Calculated properties

[MACE-MPA-0 (machine-learned potential)] Zr3Ti2O10 (space group C2/m): formation energy = -3.24 eV per atom
[PET-OMat-S (machine-learned potential)] CuPt-ordered In0.5Ga0.5As (space group R3m), +1.2% biaxial strain in the (0001) plane: volume = 27.3 Å³ per atom
[DFT (PBEsol)] rhombohedral Zr2Fe2AsI (space group R3m), at 10 GPa: volume = 16.4 Å³ per atom
[PET-OMAD-S (machine-learned potential)] fluorite-type PtGa2 (space group Fm-3m): bulk modulus = 124 GPa
[PET-MAD-S 1.6+D3(BJ) (machine-learned potential)] Al2AsSb (space group P3m1): lowest optical phonon at the zone centre (negative if imaginary) = 62.21 cm⁻¹
[DFT (PBE)] ScGeSbTe4 (space group I-4m2), +1.5% biaxial strain in the (001) plane, other dimensions held: mean distance to the nearest neighbour = 2.980 Å, shortest distance from Sc to its first shell of neighbours = 2.899 Å, longest distance from Sc to its first shell of neighbours = 3.062 Å
[DFT (PBEsol)] tetragonal In2BAlN4 (space group I-4), -1% biaxial strain in the (001) plane: lattice constant a = 4.519 Å, lattice constant c = 8.639 Å, density = 6.090 g/cm³, mean distance to the nearest neighbour = 1.778 Å, shortest distance from In to its first shell of neighbours = 2.141 Å, longest distance from In to its first shell of neighbours = 2.177 Å
[PET-OMat-S (machine-learned potential)] tetragonal CsLiCu2Br6 (space group I-4m2), at 1.5 GPa: volume = 27.6 Å³ per atom
[DFT-LDA] monoclinic InBN2 (space group C2/m) (remark: doubtful: it includes the strain energy of another functional's geometry): formation energy = -0.27 eV per atom
[DFT (PBE)] rhombohedral Li3Al2 (space group R-3m): density of states within about 0.2 eV of the Fermi level = 0.197 states/eV per atom, Drude plasma energy (mean over directions) = 5.263 eV, Drude plasma energy (in the basal plane) = 5.379 eV, Drude plasma energy (along c) = 5.022 eV, resistivity times mean free path, ρλ (mean over directions) = 16.70 10⁻¹⁶ Ω m², resistivity times mean free path, ρλ (in the basal plane) = 15.75 10⁻¹⁶ Ω m²
[DFT (PBEsol)] LaYO3 (space group P-3m1), +3% biaxial strain in the (0001) plane (remark: doubtful): hole mass (harmonic mean over directions) = 2.574 m_e
[EAM (force field)] monoclinic Fe2Co2Pd3Ni (space group P2/m), -0.8% biaxial strain in the (001) plane: volume = 12.7 Å³ per atom
[DFT (PBE)] monoclinic KPS3 (space group C2/m): volume = 28.9 Å³ per atom
[PET-OMat-S (machine-learned potential)] tetragonal Sb (space group P4/mmm): energy relative to the Pm-3m structure = 0.00 meV/atom
[DFT (PBEsol)] orthorhombic ordered Zr0.75Hf0.25O2 (space group Amm2): lattice constant a = 3.579 Å, lattice constant b = 7.155 Å, lattice constant c = 10.33 Å, density = 7.285 g/cm³, mean distance to the nearest neighbour = 2.071 Å
[r2SCAN meta-GGA] trigonal FeCoNi (space group P3m1), -3% uniaxial strain along [0001]: net magnetic moment = 1.72 μB per atom [observed: unstrained Fe0.333Co0.333Ni0.333 (alloy, Fm-3m): saturation moment per atom 1.702 μB (5 K, SQUID magnetometry)]
[DFT (PBEsol)] tetragonal SrPbTi2O6 (space group I-42m), +1% biaxial strain in the (001) plane, other dimensions held: mean distance to the nearest neighbour = 2.112 Å, shortest distance from Sr to its first shell of neighbours = 2.687 Å, longest distance from Sr to its first shell of neighbours = 2.874 Å
[MACE-MPA-0 (machine-learned potential)] rhombohedral InAlO3 (space group R3): formation energy = -2.34 eV per atom
[MACE-MPA-0 (machine-learned potential)] cubic GaHF (space group F-43m), at 12 GPa: lowest optical phonon at the zone centre (negative if imaginary) = -113.7 cm⁻¹
[DFT (PBE)] rhombohedral GeSi6C6Sn (space group R3m), +2% uniaxial strain along [11-20]: volume = 12.6 Å³ per atom
[DFT (PBE)] cubic Ag2CoAl (space group Fm-3m): volume = 15.2 Å³ per atom
[DFT (PBEsol)] bcc In: density = 7.372 g/cm³, mean distance to the nearest neighbour = 3.227 Å, lattice constant a = 3.726 Å, mean distance from the In site to its 8 nearest neighbours = 3.227 Å [observed: In (face-centred tetragonal, I4/mmm): density 7.31 g/cm³ (293 K)]
[DFT-LDA] Mg6SeTe5 (space group Cmmm) (remark: doubtful: the gap is so narrow that the bands may be inverted): mean electron effective mass = 0.20 electron masses
[PET-OMat-S+D3(BJ) (machine-learned potential)] trigonal InAlAsSb (space group P3m1), +1% uniaxial strain along [11-20]: lowest optical phonon at the zone centre (negative if imaginary) = 35.59 cm⁻¹
[r2SCAN meta-GGA] rhombohedral Ag6AsPS6 (space group R3): mean electron effective mass = 0.47 electron masses
[PET-OMat-S (machine-learned potential)] cubic Re3CuZn4 (space group Im-3m): volume = 14.0 Å³ per atom
[DFT (PBEsol)] MnFe2Ga (space group I4/mmm): formation energy = -0.11 eV per atom
[r2SCAN meta-GGA] trigonal ordered Mg0.5Zn0.5O (space group P-3m1), -2.4% uniaxial strain along [11-20]: hole mass (harmonic mean over directions) = 1.253 m_e, energy relative to the unstrained cell = 4.837 meV/atom, uniaxial stress, positive in tension = -6.917 GPa
[WC] monoclinic Au3Ag2In2Sn3 (space group Pm), at 6 GPa: density of states within about 0.2 eV of the Fermi level = 0.355 states/eV per atom
[rigid-ion Morse (force field)] monoclinic Ti3GeO8 (space group Cm): volume = 11.1 Å³ per atom
[r2SCAN meta-GGA] ScPb2NbO6 (space group Pmm2): lattice constant a = 4.018 Å, lattice constant b = 8.089 Å, lattice constant c = 4.284 Å, density = 7.731 g/cm³, mean distance to the nearest neighbour = 2.040 Å, shortest distance from O to its first shell of neighbours = 1.814 Å
[PET-OMAD-S (machine-learned potential)] cubic Al4P3N (space group P-43m): formation energy = -0.64 eV per atom